Computed values

[PBE0] InGa3TeSe3 in P3m1, -0.75% isotropic strain within the (0001) plane: calculated bandgap = 1.96 eV
[PET-OMat-S (machine-learned potential)] MnFePt6 in P4/mmm: incompressibility = 194 GPa
[PBE] CdZn4Te5 in I-4m2, +1% [001] uniaxial strain: electron band mass = 0.09 m₀
[PBEsol] Ba2RuTaO6 in Fm-3m, +2% [001] uniaxial strain: density ρ = 8.221 g/cm³, average nearest-neighbor distance ⟨d_NN⟩ = 2.166 Å, distance from ruthenium to the closest atom in its first coordination shell = 2.022 Å, distance from Ru to its farthest first-shell neighbor = 2.081 Å, avg. transverse strain ε_T = -0.446 %
[PBEsol] α-cristobalite SiO2 in P41212, +2.4% strain along the [100] axis, no transverse cell relaxation: lowest q = 0 optical phonon frequency ν_opt (minus sign if imaginary) = 29.79 cm^-1, mean high-frequency relative permittivity = 2.225, n_∞ (orientational average) = 1.492 [expt.: unstrained SiO2 (P41212): electronic permittivity 2.2 (along c); unstrained SiO2 (α-cristobalite, P41212): refractive index 1.484 (at 589.2 nm)]
[GFN1-xTB (tight binding)] SnGe in Pmm2, -1% [010] uniaxial strain: V/N = 28.3 Å³ per atom
[PBEsol] NiAs-type CrTe in P63/mmc: net magnetic moment μ = 1.71 μB/atom [expt.: saturation moment per atom 1.2 μB (hexagonal pyrrhotite structure, 0 K)]
[SevenNet-l3i5 (machine-learned potential)] CoIr2RuSi4 in Pm, under 6 GPa pressure: V/N = 13.1 Å³ per atom
[PW91] orthorhombic BaTiO3: ΔH_f = -3.21 eV/atom [expt.: BaTiO3 (P4mm): formation enthalpy -1659.8 kJ/mol (298 K)]
[SevenNet-l3i5 (machine-learned potential)] BaB12Si in P4/mmm (remark: without LO-TO splitting): highest-frequency Γ mode without LO–TO splitting = 1193 cm^-1
[PBEsol] antiperovskite ZnCo3C, ferromagnetic: near-Fermi-level density of states (DOS, window half-width ≈ 0.4 eV) = 0.918 states/eV per atom, spin polarization ratio near the Fermi energy = -28.82 %, largest single-site spin moment (m_max) = 0.377 Bohr magnetons
[HSE03] BaMnSb2 in I4/mmm, -0.75% [001] uniaxial strain: calculated bandgap = 0.00 eV